Simulation summary

orthorhombic LaNNiO (Pmmm) / r2SCAN / density of states N(E) averaged over approximately EF ± 0.4 eV: 0.490 states/eV per atom / maximum zone-centre vibrational frequency of the computational cell: 651.3 cm⁻¹ / alloy formation enthalpy from the P4/mmm parent compounds LaNiO2 and LaNiN2: -25.43 meV/atom
triclinic Ag3CuIn2 (P1) / PBEsol / density of states N(E) averaged over approximately EF ± 0.4 eV: 0.277 states/eV per atom / arithmetic mean of the Voigt and Reuss shear moduli: 27.43 GPa / modulus of elasticity (Hill average): 75.40 GPa / maximum zone-centre vibrational frequency of the computational cell: 179.8 cm⁻¹ / alloy formation enthalpy from the C2/c parent compounds Ag2In and Cu2In: 30.46 meV/atom / Poisson's ratio (Voigt–Reuss–Hill average): 0.374
tetragonal CuPtZr4 (P4/mmm) / r2SCAN / density of states N(E) averaged over approximately EF ± 0.4 eV: 0.651 states/eV per atom
Mg5CdPt4Au2 (I4/mmm), at 15 GPa / PBEsol (remark: doubtful) / density of states N(E) averaged over approximately EF ± 0.4 eV: 0.225 states/eV per atom
tetragonal Hf3Pd2 (I4/mmm) / PBEsol / density of states N(E) averaged over approximately EF ± 0.4 eV: 0.859 states/eV per atom / maximum zone-centre vibrational frequency of the computational cell: 163.8 cm⁻¹
tetragonal CeFe2P2 (I4/mmm) / PBEsol+SOC / density of states N(E) averaged over approximately EF ± 0.4 eV: 1.381 states/eV per atom
RhCuAg3 (Cm) / r2SCAN / density of states N(E) averaged over approximately EF ± 0.4 eV: 0.547 states/eV per atom / maximum zone-centre vibrational frequency of the computational cell: 195.0 cm⁻¹ / alloy formation enthalpy from the I4/m parent compounds RhCu4 and RhAg4: 62.99 meV/atom
trigonal HfRe3S6Te2 (P3m1) / LDA / density of states N(E) averaged over approximately EF ± 0.4 eV: 0.715 states/eV per atom
rhombohedral CrMn3Ta2 (R-3m) / vdW-DF-cx / density of states N(E) averaged over approximately EF ± 0.4 eV: 1.257 states/eV per atom / spin polarisation in the vicinity of the Fermi level: 7.94 % / maximum site-projected spin moment: 0.874 μ_B
hexagonal CuS (P63mc), -2.4% biaxial strain in the (0001) plane / PBEsol / density of states N(E) averaged over approximately EF ± 0.4 eV: 0.719 states/eV per atom / average in-plane stress (tensile positive): -2.596 GPa
Mg4CuAg3Sb4 (P-43m) / PBEsol / density of states N(E) averaged over approximately EF ± 0.4 eV: 0.143 states/eV per atom / arithmetic mean of the Voigt and Reuss shear moduli: 25.21 GPa / modulus of elasticity (Hill average): 67.41 GPa / maximum zone-centre vibrational frequency of the computational cell: 209.9 cm⁻¹ / alloy formation enthalpy from the F-43m parent compounds MgAgSb and MgCuSb: 2.471 meV/atom / Poisson's ratio (Voigt–Reuss–Hill average): 0.337
monoclinic HfIn2N2 (Pm) / rVV10 / density of states N(E) averaged over approximately EF ± 0.4 eV: 0.314 states/eV per atom / maximum zone-centre vibrational frequency of the computational cell: 621.3 cm⁻¹
Y6Si3Te2S (C2/m) / HSE06 / density of states N(E) averaged over approximately EF ± 0.4 eV: 0.204 states/eV per atom / maximum zone-centre vibrational frequency of the computational cell: 273.3 cm⁻¹ / alloy formation enthalpy from the P4/mmm parent compounds Y2SiTe and Y2SiS: 4.379 meV/atom
tetragonal CuMoNiTi3 (I4/mmm) / BEEF-vdW / density of states N(E) averaged over approximately EF ± 0.4 eV: 1.164 states/eV per atom
orthorhombic As3Sc4Te (Cmmm) / r²SCAN+SOC / density of states N(E) averaged over approximately EF ± 0.4 eV: 0.298 states/eV per atom
tetragonal Li2Ta3 (I4/mmm) / LDA (VWN) / density of states N(E) averaged over approximately EF ± 0.4 eV: 0.775 states/eV per atom
Fe6Pt4NiPd (I4/mmm) / LDA / density of states N(E) averaged over approximately EF ± 0.4 eV: 0.922 states/eV per atom / spin polarisation in the vicinity of the Fermi level: -38.32 % / maximum site-projected spin moment: 2.758 μ_B
ZrMoTe4 (Pmmn) / rVV10 / density of states N(E) averaged over approximately EF ± 0.4 eV: 0.757 states/eV per atom
trigonal GeSn5V6 (P3m1) / r²SCAN+rVV10 (remark: doubtful: the run may have ended in a false, metastable or unconverged electronic or spin state) / density of states N(E) averaged over approximately EF ± 0.4 eV: 0.750 states/eV per atom / spin polarisation in the vicinity of the Fermi level: 15.10 % / maximum site-projected spin moment: 2.082 μ_B
Co4AlSi3 (Im-3m) / LDA / density of states N(E) averaged over approximately EF ± 0.4 eV: 0.674 states/eV per atom / spin polarisation in the vicinity of the Fermi level: -21.29 % / maximum site-projected spin moment: 0.477 μ_B
BaSrMg4In2Ga2 (Amm2) / HISS / density of states N(E) averaged over approximately EF ± 0.4 eV: 0.433 states/eV per atom / maximum zone-centre vibrational frequency of the computational cell: 230.5 cm⁻¹
cubic In4N3Te (Pm-3m) / TPSS / density of states N(E) averaged over approximately EF ± 0.4 eV: 0.137 states/eV per atom
monoclinic Ba3Cd2Mg3Pd3Zn (Cm) / r²SCAN+SOC / density of states N(E) averaged over approximately EF ± 0.4 eV: 0.536 states/eV per atom
Ag10PtAu (Fmmm) / r2SCAN / density of states N(E) averaged over approximately EF ± 0.4 eV: 0.264 states/eV per atom / maximum zone-centre vibrational frequency of the computational cell: 167.2 cm⁻¹ / alloy formation enthalpy from the Pmmm parent compounds Ag5Pt and Ag5Au: -3.158 meV/atom
Ti2NbW3N6 (R3) / PBEsol / density of states N(E) averaged over approximately EF ± 0.4 eV: 0.324 states/eV per atom / arithmetic mean of the Voigt and Reuss shear moduli: 228.4 GPa / modulus of elasticity (Hill average): 565.1 GPa / C11: 573.8 GPa / C12: 250.4 GPa / C13: 188.4 GPa
tetragonal AgBa2CCo (P4/mmm) / HISS / density of states N(E) averaged over approximately EF ± 0.4 eV: 0.465 states/eV per atom
rock-salt TiN (Fm-3m) / PBEsol / density of states N(E) averaged over approximately EF ± 0.4 eV: 0.399 states/eV per atom
tetragonal Ge2Mn2Y (I4/mmm) / BEEF-vdW / density of states N(E) averaged over approximately EF ± 0.4 eV: 0.609 states/eV per atom / spin polarisation in the vicinity of the Fermi level: -19.00 % / maximum site-projected spin moment: 2.236 μ_B; vs experiment: ordered moment = 2.23 μB (for Mn, 2 K, neutron powder diffraction)
monoclinic BrClCu (P2/m) / rev-vdW-DF2 / density of states N(E) averaged over approximately EF ± 0.4 eV: 0.542 states/eV per atom / spin polarisation in the vicinity of the Fermi level: -15.58 % / maximum site-projected spin moment: 0.453 μ_B
SrTaP2O8 (C2/m), on the lattice of SrVP2O8 / r2SCAN / density of states N(E) averaged over approximately EF ± 0.4 eV: 0.329 states/eV per atom
monoclinic As2BGa2N (Cm) / WC / density of states N(E) averaged over approximately EF ± 0.4 eV: 0.096 states/eV per atom
triclinic SeSnTe (P1) / vdW-DF3-opt2 / density of states N(E) averaged over approximately EF ± 0.4 eV: 0.500 states/eV per atom